First-principles data

Formula & Space group & System & Theory & Remark & Atomic volume [Å³ per atom] & observed \\
\hline
antimony(V) chloride & P2_1/c & P = 4 GPa & r2SCAN+D3(BJ) & - & 23 & SbCl5 (P21/c) at ambient pressure: volume 27.27 Å³/atom (diffraction) \\
Fe3In2 & R-3m & - & MACE-MPA-0 (machine-learned potential) & - & 16 & - \\
La6In2GaGe & F222 & - & DFT (PBEsol) & - & 29 & - \\
Ta2TiWN2 & P2_1/m & - & r2SCAN meta-GGA & - & 12 & - \\
Ca2NiAu3Ga4 & P-4m2 & biaxially strained by +3.6% in the (100) plane & DFT (PBEsol) & - & 19 & - \\
C30H36Br2N2O4 & P-1 & - & HSE06+D3 & - & 9 & volume 9.52 Å³/atom (153 K, diffraction) \\
palmierite-type strontium orthovanadate & - & biaxially strained by +1.5% in the (0001) plane & HSE06 hybrid DFT & - & 14 & unstrained Sr3V2O8 (R-3m): volume 14.10 Å³/atom (diffraction) \\
C3H5NO2 & P-1 & - & r2SCAN+D3(BJ) & - & 8 & - \\
V5ReFe4 & P4/mmm & - & DFT (PBEsol) & - & 12 & - \\
LaClAt2 & R3m & biaxially strained by +2% in the (0001) plane & HSE06+D3 & - & 41 & - \\
Ag5Li3 & P4/mmm & - & r2SCAN+D3(BJ) & - & 17 & - \\
zinc zirconate & Pnma & - & MACE-MPA-0 (machine-learned potential) & - & 12 & - \\
CoCu & R-3m & at 2 GPa & MEAM (force field) & - & 11 & - \\
CaOsPtSi2 & I-4m2 & - & DFT-LDA & - & 16 & - \\
PbGeS3 & P-31m & - & rev-vdW-DF2 & - & 24 & - \\
Pb3Cu2SSe4 & R3m & - & PET-OMat-S (machine-learned potential) & - & 23 & - \\
Mg2Sc2Nb & I4/mmm & - & DFT (PBEsol) & - & 21 & - \\
CeGa & Cmcm & biaxially strained by +1% in the (001) plane & DFT (PBEsol) & - & 24 & - \\
Ga4In3P5As2 & R3m & biaxially strained by -1.5% in the (0001) plane & r2SCAN meta-GGA & - & 23 & - \\
NaC & P-6m2 & - & DFT-LDA & - & 12 & NaC (I41/acd): volume 17.13 Å³/atom (diffraction) \\
In2PAs & P-3m1 & ordered P-3m1 structure with 25% unlike-atom pairs & GFN1-xTB (tight binding) & doubtful: it relaxed to a cell whose proportions differ from the given one's by over 8% & 20 & - \\
Mg4LaAl3 & P4/mmm & biaxially strained by -1% in the (100) plane & HSE06 hybrid DFT & - & 24 & - \\
Pb3Ge5Se2Te6 & Cm & uniaxial strain ε = -0.5% along [100] & r2SCAN meta-GGA & - & 30 & - \\
CoNi3Cu4 & Cmm2 & - & r2SCAN meta-GGA & - & 11 & - \\
C8H6BrN3O2 & P-1 & P = 2 GPa & rVV10 & - & 10 & C8H6BrN3O2 (P-1) at ambient pressure: volume 11.27 Å³/atom (298 K, diffraction) \\
Li5AgO4 & C2/m & - & PBEsol+D3 & - & 10 & - \\
Mg2Ge3ZnS6 & P2/m & P = 9 GPa & CHGNet 0.3.0 (machine-learned potential) & - & 17 & - \\
W3SnSe8 & P-6m2 & - & r2SCAN+D3(BJ) & - & 22 & - \\
In4GaScP6 & Pmm2 & - & r2SCAN meta-GGA & - & 25 & - \\
Cs2Li4Ac2BiSb3 & Cm & - & SOGGA & - & 33 & - \\
NiRu7 & P-6m2 & - & DFT (PBEsol) & - & 13 & - \\
Ni3CoPt4 & C2/m & - & PET-OMat-S (machine-learned potential) & - & 13 & - \\